## hexagonal Zr₃C₂Bi (No. 194)
r2SCAN meta-GGA results
formation energy per atom: -0.86 eV per atom

## hexagonal Ta-Os compound TaOs₃ (No. 194)
r2SCAN meta-GGA results
formation energy per atom: -0.12 eV per atom

## orthorhombic scandium gallium arsenide Sc₂GaAs (No. 63)
r2SCAN meta-GGA results
formation energy per atom: -1.13 eV per atom

## ScInTe3 (Cmc21)
r2SCAN meta-GGA results
formation energy per atom: -0.93 eV per atom

## Bi4V2O11 (P21/c)
r2SCAN+U results
formation energy per atom: -1.86 eV per atom

## orthorhombic nickel palladium silicide NiPdSi₂ (No. 26)
r2SCAN meta-GGA results
formation energy per atom: -0.47 eV per atom

## NaRh(SO4)2 (C2/m)
r2SCAN+rVV10 results
formation energy per atom: -1.50 eV per atom

## hexagonal lanthanum manganese germanide LaMn₆Ge₆ (No. 191)
r2SCAN meta-GGA results
formation energy per atom: -0.20 eV per atom

## orthorhombic magnesium tin nitride MgSnN₂ (No. 26)
r2SCAN meta-GGA results
formation energy per atom: -0.50 eV per atom

## CuGeO3 (P21/c)
r2SCAN+U results
formation energy per atom: -1.41 eV per atom

## double perovskite LiPr₂OsO₆
r2SCAN meta-GGA results
formation energy per atom: -2.65 eV per atom

## monoclinic Ba(BrO₃)₂ (No. 15)
r2SCAN+rVV10 results
formation energy per atom: -0.80 eV per atom
experiment: formation enthalpy = -0.8668 eV/atom (compiled standard thermochemical table)

## orthorhombic sodium platinum aluminum oxide NaPtAlO₄ (No. 74)
r2SCAN+rVV10 results
formation energy per atom: -1.93 eV per atom

## orthorhombic Sr(OH)₂·H₂O (No. 26)
r2SCAN+rVV10 results
formation energy per atom: -1.68 eV per atom
experiment: formation enthalpy = -1.639 eV/atom (298 K)

## monoclinic neptunium titanium oxide NpTi₂O₆ (No. 12)
r2SCAN+U results
formation energy per atom: -3.48 eV per atom

## delafossite CuCrO₂
r2SCAN+U results
formation energy per atom: -1.76 eV per atom
experiment: formation enthalpy = -670.8 kJ/mol (delafossite 3R, powder, 298 K, third-law analysis of literature emf data with measured heat capacity)

## CaIrSn2 (Cmcm)
r2SCAN meta-GGA results
formation energy per atom: -0.63 eV per atom

## tetragonal Cu₂CoGeSe₄ (No. 82)
r2SCAN meta-GGA results
formation energy per atom: -0.33 eV per atom

## zinc blende ZnS (No. 216)
r2SCANh results
formation energy per atom: -1.03 eV per atom
experiment: formation enthalpy = -206 kJ/mol (sphalerite, 298 K)

## tetragonal Rh-Au-Ga compound Rh₅AuGa₄ (No. 123)
r2SCAN meta-GGA results
formation energy per atom: -0.59 eV per atom

## LuSc(BO3)2 (R-3)
r2SCAN meta-GGA results
formation energy per atom: -3.30 eV per atom

## KSbO3-type Bi₃Ir₃O₁₁
r2SCAN meta-GGA results
formation energy per atom: -1.10 eV per atom

## SrBi2O6 (P-31m)
r2SCAN meta-GGA results
formation energy per atom: -1.49 eV per atom

## rhombohedral Cs₂Ca₂TeO₆ (No. 148)
r2SCAN meta-GGA results
formation energy per atom: -2.16 eV per atom